Calculated properties

Task: estimate the HSE06@PBE result for Ga3PAs2 (space group P3m1).
Answer: calculated electronic band gap 1.24 eV

In experiments on SrTiO3 (Pm-3m) at ambient pressure, the band gap is 3.2 eV (powder, photoelectrochemical photocurrent spectrum).
Task: estimate the PBE result for SrTiO3 (space group P4mm) (at 1.5 GPa).
Answer: calculated electronic band gap 1.92 eV

Q: What does GW (G₀W₀@PBEsol) give for YSc2InN4 (space group P4mm)?
A: The calculated electronic band gap is 1.26 eV.

Task: estimate the HSE06@PBE result for LiAg3Cl4 (space group C2/m) (-1.5% isotropic strain within the (001) plane).
Answer: calculated electronic band gap 2.90 eV

Q: What does HSE06 give for Ti2N2O (space group Cmc21)?
A: The calculated electronic band gap is 3.18 eV.

Q: What does r2SCAN give for In4GaAlN6 (space group Cm)?
A: The calculated electronic band gap is 0.62 eV.

Task: estimate the PBE0 result for Sc3InN4 (space group R-3m).
Answer: calculated electronic band gap 2.44 eV

Task: estimate the HSE06@PBE result for ZrSiC2 (space group R3m).
Answer: calculated electronic band gap 1.79 eV

Task: estimate the vdW-DF-cx result for Li2HfWO6 (space group R3) (in the unit cell of Li2TiWO6).
Answer: calculated electronic band gap 3.23 eV

Task: estimate the PBEsol result for Mn3Fe2Ni (space group Pmm2) (remark: doubtful).
Answer: calculated electronic band gap 0.00 eV

Q: What does r2SCAN give for Zn6PAs3 (space group R-3m)?
A: The calculated electronic band gap is 0.00 eV.

Q: What does HSE06 give for calcite-type AlBO3?
A: The calculated electronic band gap is 7.93 eV.

Experimentally, MnZnTe2 (alloy, F-43m) has an optical gap of 2.0 eV (UV-vis-NIR absorption edge).
Q: What does PBEsol give for MnZnTe2 (space group Pnnm)?
A: The calculated electronic band gap is 0.00 eV.

Experimentally, CdSnO3 (Pnma) has an optical gap of 3.0 eV (at an unstated temperature).
Q: What does HSE06@PBE give for CdSnO3 (space group Cm)?
A: The calculated electronic band gap is 1.85 eV.

Task: estimate the PBEsol result for Pb2RuHfO6 (space group I4/m).
Answer: calculated electronic band gap 0.00 eV

Q: What does LDA give for PtPd3SiGe3 (space group Pm)?
A: The calculated electronic band gap is 0.00 eV.